First-principles data

Task: estimate the LDA result for FeS6F2 [P-1] (spins alternating (010) planes).
Answer: maximum local spin moment 3.557 Bohr magnetons

Q: What does LDA+U give for CoLiCs2F6 [P-3m1]?
A: The maximum local spin moment is 3.113 Bohr magnetons.

Task: estimate the HSE06 result for MnCa2I6 [P-31m] (pressurized to 1 GPa).
Answer: maximum local spin moment 4.546 Bohr magnetons

Q: What does HSE06 give for MnTe [P4_2/mnm] (remark: not the ground state)?
A: The maximum local spin moment is 4.552 Bohr magnetons.
Experimentally, MnTe (NiAs type, P63/mmc) has an ordered moment of 5 μB (for Mn).

Task: estimate the HSE06 result for Na2OsRuF12 [C2].
Answer: maximum local spin moment 2.354 Bohr magnetons

Q: What does r2SCAN give for Mg3Mn3Se2Te4 [P3m1]?
A: The maximum local spin moment is 4.446 Bohr magnetons.

Q: What does r2SCAN give for RbUO3 [Pm-3m]?
A: The maximum local spin moment is 1.086 Bohr magnetons.
When it is measured, the ordered moment is 0.2 μB (for U, roughly, at a low temperature, by neutron diffraction, on a powder).

Task: estimate the WC result for MnCaF6 [P312].
Answer: maximum local spin moment 2.671 Bohr magnetons

Task: estimate the HSEsol result for CoRbCs2O6 [Fm-3m].
Answer: maximum local spin moment 1.632 Bohr magnetons

Q: What does HISS give for Fe2P2O7 [P2_1/c]?
A: The maximum local spin moment is 3.629 Bohr magnetons.

Q: What does PBEsol give for Mn3AsCl2Br [Pm] (on the lattice of Cd3AsCl2Br)?
A: The maximum local spin moment is 4.423 Bohr magnetons.

Q: What does r2SCAN give for NbFeSr2O6 [C2/m] (ε_[010] = +1.2%, uniaxial) (remark: not the ground state)?
A: The maximum local spin moment is 4.063 Bohr magnetons, the ΔE vs. the undeformed cell is 1.330 meV atom⁻¹ and the tension-positive uniaxial stress is 2.825 GPa.

Q: What does PBEsol give for GaFeInF6 [C2] (90-degree spiral spin configuration)?
A: The maximum local spin moment is 3.384 Bohr magnetons and the energy relative to the FM-initialized state is 0.536 meV per Fe atom.

Q: What does LAK give for BiRuCa2O6 [C2/m]?
A: The maximum local spin moment is 2.209 Bohr magnetons.

Task: estimate the r2SCAN result for CrAgBaTe3 [P2_1/m] (AFM, alternating (010) planes).
Answer: maximum local spin moment 3.341 Bohr magnetons and energy relative to the FM-initialized state 32.14 meV per Cr atom

Q: What does r²SCAN+rVV10 give for Ba2CrNbO6 [Fm-3m] (+1.6% uniaxial strain along [111]) (remark: not the ground state)?
A: The maximum local spin moment is 2.761 Bohr magnetons.

Task: estimate the OFR2 result for ReCs2F6 [P-3m1] ((0001) biaxial strain, ε = +0.75%).
Answer: maximum local spin moment 2.507 Bohr magnetons

Q: What does AM05+U+SOC give for CrLiRb2I6 [P-3m1]?
A: The maximum local spin moment is 3.378 Bohr magnetons and the maximum magnitude of the site-projected orbital moment is 0.078 Bohr magnetons.

Q: What does LDA give for MnNaKH6 [I-4m2]?
A: The maximum local spin moment is 2.978 Bohr magnetons.

Q: What does PBEsol+SOC give for CrAsSiO [Pmmn] (all spins aligned parallel)?
A: The maximum local spin moment is 3.412 Bohr magnetons and the maximum magnitude of the site-projected orbital moment is 0.018 Bohr magnetons.

Task: estimate the BLYP result for CrZn2O4 [C2/c] (lattice fixed to that of Zn2WO4).
Answer: maximum local spin moment 1.708 Bohr magnetons

Q: What does r2SCAN give for MoRaF6 [R-3m] ((11-20) biaxial strain, ε = -2%)?
A: The maximum local spin moment is 1.699 Bohr magnetons and the mean in-plane stress (negative in compression) is -2.545 GPa.

Q: What does PBEsol+U give for MnNaCsCl4Br2 [I-4m2]?
A: The maximum local spin moment is 3.571 Bohr magnetons.

Q: What does mBEEF give for AlVO3 [P6_3/mmc] (all spins aligned parallel)?
A: The maximum local spin moment is 1.936 Bohr magnetons.